Computed values

Crystal & Symmetry & Case & experiment & Theory & Remark & Result \\
\hline
Ba2Nb2O7 & C2/m & - & - & r²SCAN+rVV10 & - & mean atomic volume 20.0 Å3/atom \\
Sn$_{4}$Au$_{4}$Sr$_{3}$Ba & C2/m, monoclinic & - & - & r²SCAN & doubtful: it includes the strain energy of another functional's geometry & energy of mixing ΔE$_{mix}$ (reference states: BaAuSn and SrAuSn, both in space group P63/mmc) 2.482 meV per atom \\
BaMn2As2O & P4/mmm & neutral H interstitial, 24-atom cell & - & HSE & - & density of states within about 0.4 eV of the Fermi energy 0.288 states/eV per atom; spin polarization near E$_{F}$ 9.02 %; total magnetic moment per cell 0.323 μB; maximum spin magnetic moment on a single atom 3.862 μB \\
Ir2MnTe6 & C2/m & - & - & PBEsol+DMFT & - & long-time d-shell moment in the paramagnet (maximum over sites) 3.218 μB; largest instantaneous d-electron local moment 3.442 μB \\
SnK$_{2}$Se$_{3}$ & P-1, triclinic & neutral Sn vacancy (V$_{\mathrm{Sn}}$), 36-atom supercell, referenced to the pure elements & - & r²SCAN & - & E$_{f}$ 2.42 eV \\
RhSrAs & P6$_{3}$/mmc, hexagonal & - & - & PET-OMat-S (machine-learned potential) & without LO-TO splitting & highest Γ-point phonon frequency 244 cm^-1 \\
TaFeBa$_{2}$O$_{6}$ & Fm-3m, cubic & Ni substitutional on Fe (Ni$_{\mathrm{Fe}}$), on 1 of 4 sublattice sites & - & GGA-PBEsol & not the ground state & total magnetic moment per cell 16 μB; maximum spin magnetic moment on a single atom 3.825 μB \\
AgCuIn2Te4 & I-42m & - & - & r²SCAN & - & E$_{form}$ -0.37 eV per atom \\
Ag$_{5}$Au$_{7}$ & C2/m, monoclinic & - & - & GGA-PBEsol & without LO-TO splitting & highest Γ-point phonon frequency 169 cm^-1 \\
Pd$_{3}$PtTe$_{8}$ (10-10) surface & P-3m1, trigonal & 7.0-Å-thick slab & - & r²SCAN & - & work function 4.84 eV \\
quadruple perovskite CaCu3Mn4O12 & Im-3 & neutral Ca-on-Cu antisite, 40-atom cell & - & r²SCAN & doubtful: the cells may be in different spin or electronic states, so their differences needn't come from the stated change & total magnetic moment per cell 27 μB; maximum spin magnetic moment on a single atom 2.614 μB \\
SnLa$_{5}$Te$_{4}$ (110) surface & I4/m, tetragonal & 14.4-Å-thick slab & - & GGA-PBEsol & - & density of states within about 0.2 eV of the Fermi energy 0.574 states/eV per atom \\
Cu$_{2}$PtCo$_{2}$ (110) surface & Immm, orthorhombic & 6.3-Å-thick slab & - & PBEsol+DMFT & - & long-time d-shell moment in the paramagnet (maximum over sites) 1.453 μB; largest instantaneous d-electron local moment 1.812 μB; quasiparticle mass enhancement 3.642 \\
Cu3Au-type SnPt$_{3}$ & - & Au substitutional on Pt (Au$_{\mathrm{Pt}}$), 3.7% Au-doped & - & r²SCAN+SOC & - & density of states within about 0.4 eV of the Fermi energy 0.278 states/eV per atom \\
FeZr$_{6}$As$_{2}$ & P-62m, hexagonal & - & - & PET-OMat-S (machine-learned potential) & - & C$_{44}$ 68.37 GPa; Voigt-Reuss-Hill Poisson ratio ν$_{VRH}$ 0.282; longitudinal sound speed in the polycrystalline material 5.232 km s⁻¹; polycrystalline shear wave velocity 2.881 km s⁻¹; θ$_{D}$ from elastic constants 355.5 K \\
Ag$_{2}$BeSiTeSe$_{3}$ & P1, triclinic & - & - & GGA-PBEsol & - & E$_{form}$ -0.30 eV per atom \\
Ga$_{6}$Cu$_{6}$Zr & C2/m, monoclinic & neutral Ga vacancy (V$_{\mathrm{Ga}}$) (site 2 of 3), 26-atom supercell, referenced to the pure elements & - & MACE-MPA-0 (machine-learned potential) & - & E$_{f}$ 1.24 eV \\
2H-WSe2 & P63/mmc & Hf substituting for W, 1 in 8 & undoped WSe2 (P63/mmc): band gap 1.2 eV (indirect) & rev-vdW-DF2 & - & calculated widest DOS gap near the Fermi level E$_{F}$ 0.633 eV; calculated occupied-unoccupied gap 0.000 eV \\
WMoSi3C5 & R3m & - & - & HLE17 & doubtful: the average over energy may be far from the value at the Fermi level itself, and can even change the other way & density of states within about 0.4 eV of the Fermi energy 0.405 states/eV per atom \\
CaCu2O3 & Pmmn & - & b = 4.077, c = 3.46 Å (orthorhombic buckled two-leg ladder, 10 K, neutron powder diffraction, on the paper's own axes) & r²SCAN & doubtful & length of lattice vector b 10.21 Å \\
InZn$_{3}$Hf$_{2}$ & Fmmm, orthorhombic & neutral Hf vacancy (V$_{\mathrm{Hf}}$) (next to 2 Hf, 4 In and 8 Zn), 36-atom host supercell & - & r²SCAN & - & density of states within about 0.4 eV of the Fermi energy 0.473 states/eV per atom \\
SnAl$_{5}$Sr$_{5}$ & P-6m2, hexagonal & Pb substitutional on Al (Pb$_{\mathrm{Al}}$) (3-fold site), on 1 of 20 sublattice sites & - & PET-MAD-S 1.6 (machine-learned potential) & - & ΔE$_{sub}$ -0.54 eV \\
Ti$_{4}$BaO$_{6}$ & P4/mmm, tetragonal & - & - & HSE & - & density of states within about 0.4 eV of the Fermi energy 0.283 states/eV per atom \\
In$_{2}$Pd$_{3}$As (100) surface & Cmc2$_{1}$, orthorhombic & 11.6-Å-thick slab & - & HSE & - & work function 4.23 eV \\
SnGeSSe & P2$_{1}$/m, monoclinic & - & - & DFT-LDA & - & directionally averaged hole effective mass (harmonic mean) 0.190 m₀; VRH shear modulus G 23.33 GPa; aggregate Young's modulus Y (VRH) 58.50 GPa; Voigt-Reuss-Hill Poisson ratio ν$_{VRH}$ 0.254 \\
AlGaInP$_{3}$ & P2$_{1}$, monoclinic & neutral P-on-Ga antisite (P$_{\mathrm{Ga}}$), 24-atom supercell, referenced to the pure elements & - & GGA-PBEsol & - & E$_{f}$ 2.42 eV \\
AgV$_{2}$O$_{6}$ & P-1, triclinic & neutral Ag vacancy (Vac$_{\mathrm{Ag}}$), 36-atom host supercell & - & GGA-PBEsol & - & total magnetic moment per cell 1 μB; maximum spin magnetic moment on a single atom 0.197 μB \\
Y4RhNi & C2/c & (110) surface, 12.4 Å film & - & r²SCAN & - & work function 3.27 eV \\
MoBaO$_{4}$ (001) surface & P2$_{1}$/m, monoclinic & 14.9-Å-thick slab & - & r²SCAN & - & electron affinity χ 1.55 eV \\
AgPdZr (110) surface & I4mm, tetragonal & 4.9-Å-thick slab & - & GGA-PBEsol & - & surface energy γ 1.52 J/m² \\
In$_{3}$Rh$_{2}$Hf$_{3}$ & P-62m, hexagonal & Fe substitutional on Rh (Fe$_{\mathrm{Rh}}$), on 1 of 6 sublattice sites & - & vdW-DF-cx & - & density of states within about 0.4 eV of the Fermi energy 0.486 states/eV per atom \\
GaYN$_{2}$ & P3m1, trigonal & - & - & TM & - & effective mass of electrons 0.13 m₀ \\